At the r2SCAN level, Sc3AuIn2 [P4/mmm] shows a mean density of states in a window of roughly ±0.2 eV centred on EF of 0.735 states/eV per atom, a directionally averaged bare plasma frequency of 3.942 eV, a ħω_p,ab of 3.656 eV, a Drude ħω_p (c-axis component) of 4.459 eV, a bulk resistivity × MFP, directional mean of 14.57 10⁻¹⁶ Ω m² and a resistivity–mean free path product in the basal plane of 16.67 10⁻¹⁶ Ω m². At the PBEsol level, Mo2CuRh [P4/mmm] shows a C13 of 204.5 GPa, a C33 of 368.1 GPa, a C44 of 129.3 GPa, a directionally averaged bare plasma frequency of 6.151 eV, a ħω_p,ab of 6.163 eV and a Drude ħω_p (c-axis component) of 6.128 eV. According to PET-OMAD-S (machine-learned potential), PbPt5 [Cmmm] has a min. optical phonon freq. at Γ (imag. as negative) of 79.61 cm⁻¹. According to SevenNet-l3i5 (machine-learned potential), CuSc3As2Te2 [P-4m2] has a V/N of 29.9 A^3/atom. According to LDA, TaTl3Se4 [I-43m] has a V/N of 28.6 A^3/atom. According to r2SCAN+rVV10, W2TiCr3 [Amm2] has a ΔHf of 0.15 eV/atom. At the r2SCAN-L level, MoHfSi2C4 [P3m1] shows a ΔHf of 0.01 eV/atom. At the rVV10 level, SnAs4Se7 [P-3m1] shows an incompressibility of 44 GPa. According to SCAN+rVV10, Te4Sb3AsBr4 [Cm] has a V/N of 32.7 A^3/atom. According to r2SCAN, RbKPdBr4 [Pmmm] has an a-axis length of 4.408 Å, a b lattice parameter of 7.438 Å, a lattice parameter c of 7.658 Å, a D_calc of 3.642 g cm⁻³, an average nearest-neighbor distance ⟨dNN⟩ of 2.749 Å and a shortest center-to-vertex distance in the Rb coordination polyhedron of 3.512 Å. According to HSE06+D3, LaF2I [R-3m] (remark: without LO-TO splitting) has a highest optical phonon frequency at Γ of 353 cm⁻¹. According to HSE06, NbHfZrN3 [P3m1] (-2.25% biaxial strain parallel to (0001), zero out-of-plane strain) (remark: without LO-TO splitting) has a highest optical phonon frequency at Γ of 593 cm⁻¹. According to SevenNet-0 (machine-learned potential), CaY2F8 [C2/m] has a min. optical phonon freq. at Γ (imag. as negative) of 60.05 cm⁻¹. At the LDA level, MgTe [Pmmn] shows a V/N of 34.5 A^3/atom. As measured, MgTe (P63mc) has a volume of 32.42 Å³/atom (diffraction). According to r2SCAN, LaNbO4 [P2/c] has a V/N of 13.8 A^3/atom. In the lab, LaNbO4 (C2/c) shows a volume of 13.95 Å³/atom (diffraction). At the PBEsol level, Ba3Sc2ZrS9 [P-3m1] shows a V/N of 24.2 A^3/atom.